Calculated properties

| Formula | Symmetry | Theory | Remark | Volume per atom [Å3/atom] | experiment |
|---|---|---|---|---|---|
| KInSe2 | C2/c | revPBE+D3 | it relaxed far from the starting structure | 30.5 | volume = 31.17 Å³/atom (diffraction) |
| Ba4Ag3Ge20 | Pm-3n | r²SCAN+D4 | - | 24.0 | volume = 23.59 Å³/atom (diffraction) |
| Sr(OH)2 | Pnma | AM05 | - | 11.6 | - |
| Tl4CdI6 | P4/mnc | optB86b-vdW | - | 36.7 | volume = 37.19 Å³/atom (293 K, diffraction) |
| AgCd2GaS4 | Pmn21 | r²SCANh | - | 23.4 | volume = 23.30 Å³/atom (293 K, diffraction) |
| rhombohedral CsGeCl3 | - | r²SCAN+D3 | - | 31.3 | - |
| szomolnokite (FeSO4·H2O) | C2/c | vdW-DF-cx | - | 10.1 | volume = 10.12 Å³/atom (diffraction) |
| sillenite-type Bi12TiO20 | - | r²SCANh | - | 16.1 | volume = 16.09 Å³/atom (293 K, diffraction) |
| TbB2 | P6/mmm | SCAN | - | 12.1 | volume = 12.20 Å³/atom (diffraction) |
| La3LuSe6 | Pnnm | PBE0 | - | 27.3 | volume = 26.68 Å³/atom (193 K, diffraction) |
| CaMg2 | P63/mmc | r²SCAN-L | - | 27.3 | volume = 28.62 Å³/atom (diffraction) |
| CsSCN | Pnma | revPBE+D3 | - | 27.7 | volume = 26.31 Å³/atom (diffraction) |
| CsGdHgSe3 | Cmcm | r²SCAN+D4 | - | 31.8 | volume = 30.58 Å³/atom (153 K, diffraction) |
| MnPd | Pm-3m | MS2 | - | 14.3 | volume = 15.63 Å³/atom (diffraction) |
| FeOCl | Pmmn | PBE0 | - | 18.4 | volume = 16.47 Å³/atom (diffraction) |
| KNbO3 | Pm-3m | BEEF-vdW | - | 13.2 | KNbO3 (P4mm): volume = 12.98 Å³/atom (diffraction) |
| B11 TiAg | - | optB86b-vdW | - | 16.9 | TiAg (P4/mmm): volume = 17.17 Å³/atom (diffraction) |
| HgCl2 | Pnma | r²SCAN0 | - | 28.3 | volume = 27.37 Å³/atom (diffraction) |
| hexagonal NbSi2 | - | DFT-r2SCAN | - | 14.6 | volume = 14.60 Å³/atom (diffraction) |
| chalcopyrite CuAlTe2 | - | DFT-HSE06 | - | 27.7 | - |
| Zr2Ag | I4/mmm | MS2 | - | 21.0 | volume = 21.08 Å³/atom (diffraction) |
| Ru2Ge3 | P-4c2 | DFT-r2SCAN | - | 15.3 | volume = 14.76 Å³/atom (diffraction) |
| ErPt2 | Fd-3m | B3LYP | - | 19.0 | volume = 18.11 Å³/atom (diffraction) |
| B2S3-I | - | r²SCAN+D4 | - | 20.0 | volume = 20.04 Å³/atom (diffraction) |